Computed values

PrRbS2 in R-3m, +0.75% biaxial strain in the (0001) plane by PBEsol+U+SOC → calculated band gap 2.22 eV
Pt2S2Se4Ti in Cm, +4.5% shear strain between [100] and [010] by rev-vdW-DF2 (remark: doubtful: the gap is so narrow that the bands may be crossed or inverted) → calculated band gap 0.14 eV
LuSbO3 in R3m by HSE06 → calculated band gap 4.76 eV
CrNi2Sn in Pm-3m by MS-PBEl (remark: not the ground state) → calculated band gap 0.00 eV
AlKTe2 in C2/c by AM05 → calculated band gap 2.28 eV
Ba2O6PbW in C2/m by LAK → calculated band gap 2.43 eV
RuAg2O2F4 in C2/m, -3% biaxial strain in the (010) plane, other dimensions held by HSE06 → calculated band gap 1.91 eV
O3Y2 in R-3c by TPSS → calculated band gap 4.64 eV [measured: O3Y2 (Ia-3): band gap 5.6 eV (approximate)]
Cu2Se3Si in Cc, +2.25% biaxial strain in the (010) plane by HSE06 → calculated band gap 1.29 eV
Hf4S9TaTe in P3m1 by HSE06+D3(BJ) → calculated band gap 0.00 eV
In2PBi in I-42d by LDA → calculated band gap 0.00 eV
PtMo2Se2Te4 in P-6m2 by HSE12 → calculated band gap 0.00 eV
Co2CuFeGe8La4 in Cm, -4.5% biaxial strain in the (001) plane by HSE06 → calculated band gap 0.00 eV
Zn2Hg2SSe2Te in Amm2 by HSE06 → calculated band gap 0.68 eV
AgNiPt4 in P4/mmm, spins alternating (001) planes by PBEsol → calculated band gap 0.00 eV
chalcopyrite AgGaTe2, +0.5% uniaxial strain along [110] by PBEsol → calculated band gap 0.26 eV [measured: unstrained AgGaTe2 (chalcopyrite, I-42d): band gap 1.31 eV (300 K, direct)]
IrO6Sr2Ti in C2/m, on the lattice of Sr2HfIrO6 by HSE06 → calculated band gap 0.00 eV
AuCd2Co2RhTa2 in P-4m2, +3% biaxial strain in the (110) plane by BEEF-vdW → calculated band gap 0.00 eV
Al2BiSb in R-3m by PBEsol → calculated band gap 0.00 eV
HfTe6TiV in P3m1, -0.8% biaxial strain in the (0001) plane by HSE06+D3(BJ) → calculated band gap 0.00 eV
C22H12Se4 in P-1, on the lattice of C22H12S4 by HSE06+D3(BJ) → calculated band gap 2.10 eV
S2Si in Fd-3m by AM05 → calculated band gap 0.00 eV
Al4AsPSb2 in Cm, +1.5% uniaxial strain along [001] by GW (G₀W₀@r2SCAN) → calculated band gap 1.59 eV
CClN in I4mm, at 4.5 GPa by HSE06+D3 → calculated band gap 5.92 eV
O7Sr2Ta2 in C2/m by evGW0@r2SCAN → calculated band gap 6.60 eV [measured: O7Sr2Ta2 (Cmcm): band gap 4.6 eV]
AsS2 in P42nm by HSE06+D3(BJ) → calculated band gap 0.00 eV
Ag2PbS4Sn in Imma by HSE06 → calculated band gap 0.00 eV
Au9In4 in P-43m, +1.5% biaxial strain in the (001) plane by r2SCAN+SOC → calculated band gap 0.00 eV
alpha-cristobalite GeO2 in P41212 by DD-RSH-CAM → calculated band gap 8.27 eV [measured: GeO2 (rutile, P42/mnm): optical gap 5.35 eV (direct-allowed transition)]
C3H12AlN in R3m, +3.6% biaxial strain in the (11-20) plane, other dimensions held by HSE06+D3 → calculated band gap 6.61 eV
Al7As6InP2 in Pm by HSE06 → calculated band gap 2.08 eV
O2Te in Fdd2 by TASK → calculated band gap 4.52 eV [measured: O2Te (P41212): band gap 3.58 eV (powder, 295 K, diffuse reflectance)]